Simulation summary

Task: estimate the BLYP result for AlHLiO₅P (P1̄).
Answer: ΔE_f -2.40 eV atom⁻¹

As measured, AlC3Ta4 (P63/mmc) has a bulk modulus of 261 GPa (high-pressure X-ray diffraction).
Q: What does revTPSS give for AlC₃Ta₄ MAX phase?
A: The bulk modulus is 252 GPa.

Q: What does r²SCANh give for orthoferrosilite (FeO₃Si)?
A: The elastic tensor component C33 is 137 GPa, the elastic tensor component C44 is 54.1 GPa and the elastic tensor component C66 is 62.2 GPa.

Experiment gives BaSm2CuO5 (Pnma) a = 12.405, b = 5.744, c = 7.283 Å (diffraction, on the paper's own axes).
Q: What does PBEsol give for BaSm2CuO5 (Pnma)?
A: The lattice constant a is 12.280 Å, the lattice parameter b is 5.716 Å and the cell parameter along the c axis is 7.247 Å.

In the lab, AgGaTe2 (I-42d) shows a volume of 29.51 Å³/atom (diffraction).
Task: estimate the B3LYP result for chalcopyrite AgGaTe₂.
Answer: mean atomic volume 32.7 Å³ per atom

Q: What does optB88-vdW give for nine-layer rhombohedral BaO₃Ru?
A: The spin moment of ruthenium is 0.41 μ_B.

Q: What does B3LYP give for potassium red bronze (KMo₃O₉)?
A: The calculated bandgap energy is 1.45 eV.

When ErPdSb (F-43m) is measured, a = 6.472 Å (single crystal, single-crystal X-ray diffraction).
Q: What does SCAN give for ErPdSb (F4̄3m)?
A: The lattice constant a is 6.462 Å.

Experimentally, O2Sn (P42/mnm) has an electronic permittivity of 4 (rutile, directional average).
Task: estimate the r²SCAN with independent particles and HSE06's gap result for rutile O₂Sn (P4₂/mnm) (geometry optimized with r2SCAN).
Answer: ion-clamped dielectric constant 3.75

Q: What does HISS give for K2Te (Fm-3m) (on the r2SCAN+rVV10 structure)?
A: The calculated bandgap energy is 3.27 eV.

Task: estimate the r²SCAN+D3 result for sursassite (Al₃H₃Mn₂O₁₄Si₃) (remark: D3 may have made this false; in its own antiferromagnetic order).
Answer: magnetization M 0.00 μB per atom

Q: What does PBE0 give for tetragonal F₄LiLu?
A: The elastic tensor component C33 is 173 GPa, the elastic tensor component C44 is 42.4 GPa and the elastic tensor component C66 is 25.9 GPa.